DFT results

r²SCAN predicts that TaNbC (P3m1) has a mean atomic volume of 14.1 A^3/atom.
PET-OMat-S+D3(BJ) (machine-learned potential) predicts that InGa3Se3S (P3m1) (+2% biaxial strain in the (0001) plane) has a mean atomic volume of 25.6 A^3/atom.
PET-MAD-S 1.6+D3(BJ) (machine-learned potential) gives Na4SrSe2F2 (P4/mmm, #123) a mean atomic volume of 26.0 A^3/atom.
PET-OMat-S (machine-learned potential) predicts that SrVAs2 (I4/mmm, #139) has a mean atomic volume of 22.0 A^3/atom.
SevenNet-0 (machine-learned potential) predicts that Ti4C3N (Pm-3m, #221) has a mean atomic volume of 10.0 A^3/atom.
GGA-PBEsol gives fcc platinum a mean atomic volume of 15.0 A^3/atom. As measured, it has a volume of 15.08 Å³/atom (diffraction).
PBE+D3(BJ) predicts that half-Heusler MgAuSn (F-43m, #216) (under an applied pressure of 1.5 GPa) has a mean atomic volume of 22.0 A^3/atom. Experimentally, MgAuSn (F-43m) at ambient pressure has a volume of 21.95 Å³/atom (diffraction).
GGA-PBE gives PrNi2Pb2 (P4/nmm) a mean atomic volume of 21.8 A^3/atom.
PBE+D3(BJ) predicts that CdZnSSe (P3m1, #156) (ε_[0001] = +3.6%, uniaxial) has a mean atomic volume of 24.1 A^3/atom.
GGA-PBEsol predicts that Ga4AlP2Sb3 (R3m, #160) has a mean atomic volume of 25.2 A^3/atom.
GGA-PBEsol gives MgSb2 (P21/m, #11) a mean atomic volume of 26.0 A^3/atom.
WC gives GeSb2Te4 (I-4m2) (at 4 GPa) a mean atomic volume of 29.2 A^3/atom.
GGA-PBE predicts that InGa3N2As2 (Pm) has a mean atomic volume of 18.5 A^3/atom.
PBE+D3(BJ) predicts that AlB2N2P (P-6m2, #187) (under an applied pressure of 1 GPa) has a mean atomic volume of 12.5 A^3/atom.
PET-MAD-S 1.6 (machine-learned potential) gives ZnTlGaO4 (R3m, #160) (under an applied pressure of 1.5 GPa) a mean atomic volume of 12.1 A^3/atom.
PET-MAD-S 1.6 (machine-learned potential) gives ZrTiO4 (Pmn21) a mean atomic volume of 18.9 A^3/atom.